Computed values

PW91 run on Al2PAs (R3m) finished: formation energy = -0.60 eV per atom
WC run on SrCaCd4Sb4 (P-3m1), +1% biaxial strain parallel to (0001), zero out-of-plane strain finished: density of states at the Fermi level = 0.022 states/eV per atom
CHGNet 0.3.0 (machine-learned potential) run on wurtzite gallium phosphide, biaxial ε_∥ = -2%, (10-10) plane (remark: without LO-TO splitting) finished: highest zone-center phonon = 226 cm⁻¹; vs experimental value: unstrained GaP (zinc blende, F-43m): highest zone-centre phonon = 367 cm⁻¹ (Raman spectroscopy)
LDA run on Pt2PdNiSi4 (Pm), +3.6% shear strain between [100] and [010] finished: density of states within about 0.2 eV of the Fermi level = 0.261 states/eV per atom
PBE+D3(BJ) run on AlB7N8 (Cmm2), -1.5% uniaxial strain along [100], other dimensions held finished: hole mass (harmonic mean over directions) = 1.264 m_e, energy relative to the unstrained cell = 5.295 meV/atom, uniaxial stress, positive in tension = -11.89 GPa
PBEsol run on GaAl2As3 (I-4m2) finished: density = 4.217 g/cm³, mean distance to the nearest neighbour = 2.458 Å, lattice constant a = 4.019 Å, lattice constant c = 16.99 Å, mean distance from the As site to its 4 nearest neighbours = 2.458 Å
PET-OMat-S (machine-learned potential) run on YGaAl4N6 (Cm), +1% biaxial strain parallel to (001), zero out-of-plane strain finished: energy relative to the unstrained cell = 2.823 meV/atom, mean in-plane stress, positive in tension = 3.767 GPa
MS2 run on Zr6FeTe2 (P-62m) finished: density of states within about 0.2 eV of the Fermi level = 0.780 states/eV per atom
PET-MAD-S 1.6 (machine-learned potential) run on ScInN2 (P4/nmm) finished: formation energy = -1.07 eV per atom
HSE06@PBE run on GeSi2N4 (P21/m) finished: calculated smallest direct gap = 5.383 eV
MS2 run on SnPb4CGe4 (R3m) finished: calculated band gap = 0.00 eV
PBE+U run on MgV3Mn4O12 (R-3) finished: lattice constant a = 10.64 Å, lattice constant c = 6.500 Å
LDA run on YGa5N6 (P-3m1) finished: formation energy = -0.57 eV per atom
PET-OMat-S (machine-learned potential) run on Cd5S2Se2Te (I-4m2) finished: formation energy = -0.59 eV per atom
PBEsol run on Ba2HfZrO6 (P4/mmm), under uniaxial strain of -1.5% in the [110] direction finished: mean transverse strain = 0.400 %
SevenNet-0 (machine-learned potential) run on Ir2RhNiAl4 (P4mm) finished: volume = 13.2 Å³ per atom
PBEsol run on Mg2ZnO3 (P-6m2) finished: volume = 11.1 Å³ per atom
PBE+D3(BJ) run on α-tin monoxide, -3.6% biaxial strain parallel to (001), zero out-of-plane strain finished: density of states within about 0.2 eV of the Fermi level = 0.084 states/eV per atom, mean in-plane stress, positive in tension = -7.070 GPa
SevenNet-0 (machine-learned potential) run on lead sulfide (P63mc) finished: volume = 33.5 Å³ per atom; vs experimental value: PbS (Fm-3m): volume = 26.06 Å³/atom (250 K, diffraction)
PBEsol run on TaMnPb2Si2 (C2/m) finished: volume = 19.2 Å³ per atom
PET-OMat-S (machine-learned potential) run on TaNb2CN2 (Imm2), biaxial ε_∥ = +2%, (010) plane finished: energy relative to the unstrained cell = 16.23 meV/atom, mean in-plane stress, positive in tension = 10.52 GPa
LDA run on wurtzite InP (P63mc) finished: calculated smallest direct gap = 0.662 eV; vs experimental value: InP (P63mc): band gap = 1.42 eV (nanostructure, 300 K, photoluminescence)
B3LYP run on CdZnS2 (P3m1) finished: calculated band gap = 2.74 eV
MEAM (force field) run on rock-salt titanium nitride (Fm-3m), under uniaxial strain of -1.5% in the [001] direction finished: lowest optical phonon at the zone centre (negative if imaginary) = 454.8 cm⁻¹
PBEsol+D3(BJ) run on WZ indium arsenide finished: bulk modulus = 62 GPa; vs experimental value: InAs (zincblende, F-43m): bulk modulus = 60 GPa
MACE-MPA-0 (machine-learned potential) run on Zr2TiSiO8 (Cmmm), under uniaxial strain of -2% in the [100] direction finished: energy relative to the unstrained cell = 4.422 meV/atom, uniaxial stress, positive in tension = -6.309 GPa
WC run on Mg5ZnS6 (C2/m), -2% uniaxial strain along [100] finished: energy relative to the unstrained cell = 2.874 meV/atom, uniaxial stress, positive in tension = -2.651 GPa
PBEsol run on Ta3NbO10 (Pm), at 5 GPa finished: electron effective mass = 0.57 electron masses
mBJ run on Ti5SiN8 (F-43m), +2% biaxial strain parallel to (001), zero out-of-plane strain finished: hole mass (harmonic mean over directions) = 0.837 m_e
HSE06@PBE run on PbCl2, sheet, on the lattice of PbBr2 finished: electron affinity = 4.08 eV
PBE+U+D3(BJ)-ATM run on ZnSn3O4 (I4mm), under uniaxial strain of +2% in the [001] direction finished: volume = 17.6 Å³ per atom
PBE run on TaMoCN (P3m1), shear strain of +3.6% between the [0001] and [1-100] directions finished: mean distance to the nearest neighbour = 2.176 Å, shortest distance from N to its first shell of neighbours = 2.183 Å, longest distance from N to its first shell of neighbours = 2.328 Å